Co3Ga (Cmcm), on the lattice of Co3Si by PBEsol → magnetic moment 0.8 Bohr magnetons per atom
In₄NP₂As (I4̄2m, #121) by PBEsol+D3(BJ) → theoretical band-gap energy 0.0 eV
CS2 (P42/mnm) by HSE06+D3 → theoretical band-gap energy 4.1 eV
barium magnesium copper phosphide (BaMgCu₂P₂) (P3̄m1, #164), biaxially strained by +1.5% in the (101̄0) plane by v2-sregTM → theoretical band-gap energy 0.0 eV
SbAlI6 (C2/m) by rev-vdW-DF2 → mean atomic volume 42 A^3/atom [observed: volume 43.04 Å³/atom (diffraction)]
FeNi4Zn3 (P4/mmm), -1% biaxial strain in the (001) plane by r2SCAN → D(E) averaged from about 0.2 eV below to about 0.2 eV above E_F 0.486 states/eV per atom, electron spin polarization in an energy window around E_F -36.02 %, maximum site-projected spin moment 2.988 Bohr magnetons
InPbIO₆ (P312, #149) by MACE-MPA-0 (machine-learned potential) → elastic stiffness coefficient c44 30.52 GPa, ν_H 0.295, aggregate compressional wave velocity V_P 4.273 km s⁻¹, polycrystalline transverse sound velocity 2.302 km s⁻¹, Debye temperature Θ_D from the average sound velocity 305.8 K
H4MnO2Cl2 (C2/m), -3% uniaxial strain along [001] by PBEsol (remark: not the ground state) → magnetic moment 0.6 Bohr magnetons per atom
ZrNbGe2 (P-6m2), at 5 GPa by OFR2 → D(E) averaged from about 0.2 eV below to about 0.2 eV above E_F 0.520 states/eV per atom, ⟨v_F⟩ 5.204 10⁵ m/s
GaAl4N2As3 (I-4m2) by HSE06 → E_f -0.6 eV/atom
rubidium lanthanum yttrium oxide (Rb₂LaYO₄) (P2/m, #10) by LDA (remark: doubtful: it includes the strain energy of another functional's geometry) → E_f -2.9 eV/atom
Ba5Mg (C2/m) by HSE06 → mean atomic volume 59 A^3/atom